r2SCAN meta-GGA predicts that Al2O3: the α-Al2O3(0001) surface with 1 O and 3 H added, structure 31d28d has an energy relative to the initial configuration of -0.91 eV.
r2SCAN+rVV10 gives Ba2ZnAs2 [Ibam] a mean atomic volume of 30.2 Å³/atom. As measured, it has a volume of 30.14 Å³/atom (200 K, diffraction).
rev-vdW-DF2 predicts that chalcopyrite ZnSiP2 has a heat of formation of -0.33 eV atom⁻¹. When it is measured, the formation enthalpy is -123.9 kJ/mol.
r2SCAN meta-GGA predicts that SrNi4Al [Cmmm] has a total magnetic moment per atom of 0.00 μ_B/atom.
r2SCAN meta-GGA gives O3-NaScO2 a mean atomic volume of 11.6 Å³/atom. In the lab, it shows a volume of 11.77 Å³/atom (diffraction).
r2SCAN+rVV10 predicts that BaAuBi(0001) [P63/mmc] has a work function of 1.44 eV.
DFT (PBE) predicts that CsPt4Ge4(100) [I4/m] (another cut) has a surface energy σ of 0.59 J/m².
DFT (PBEsol) predicts that a WZ-GaN layer (thickness d = 20 µm, doping N = 3.7 × 10¹⁵ cm⁻³) has a formation energy relative to the binaries of 0.0 meV/atom.